Calculated properties

Compound	Symmetry	System	experiment	Functional	Remark	Electron affinity [eV]
LaAgZnAs2(11-20) surface	P3m1	film 8.6 angstroms in thickness	-	PBE+D3(BJ)	-	3.08
Hf4ZrS10	C2/m	two-dimensional structure, thickness 1 layer	-	DFT-LDA	-	5.42
baddeleyite-type TiO2	P21/c	(001) surface, 10.0 Å film	TiO2 (rutile, P42/mnm): electron affinity 3.9 eV (approximate)	HSE	-	4.41
HfSn2S5Se	-	two-dimensional structure	-	r²SCAN	-	5.48
Ta2O5	Cmmm	(010) surface, 6.6 Å film	Ta2O5 (phase not stated): electron affinity 3.3 eV	r²SCAN	-	3.50
HfZrS2Se2	C2/m	two-dimensional structure, 2 ML	-	HSE06@PBE	-	4.93
rutile HfO2(001) surface	P4_2/mnm	film 4.8 angstroms in thickness	HfO2 (phase not stated): electron affinity 2.5 eV	GGA-PBE	-	2.06
Bi3SbS3Te3	-	Vac_S⁰ defect (next to 4 Bi and 2 Sb) in a sheet, supercell size: 20 atoms	-	r²SCAN	doubtful	4.42
Al2PAs(100) surface	P-4m2	film 17.9 angstroms in thickness	-	PBE+D3	-	4.43
beta-GaS	P63/mmc	sheet, 2 layers	-	revPBE+D3	-	3.61
WS2	P63/mmc	sheet, 1 layer	WS2 (R3m): electron affinity 3.62 eV (film, 1 layer, inverse photoemission with UPS)	r2SCAN+rVV10	-	3.95
MgPbO2	P4mm	two-dimensional structure, thickness 1 layer	-	r2SCAN+rVV10	doubtful	1.56
SnSi3C2Ge2(11-20) surface	P3m1	film 7.3 angstroms in thickness	-	GGA-PBE	-	4.21
GaSb	-	(110)-oriented film, around 9 Å in thickness	-	revPBE	-	3.79
zinc-blende SnC(110) surface	F-43m	8.9-Å-thick slab passivated with hydrogen	-	HSE06@PBE	-	2.43
Sr2NF	-	(11-20)-oriented film, t_film ≈ 8 Å, surface ∥ parent {110}_cubic, outermost F → Br	-	GGA-PBE	-	2.01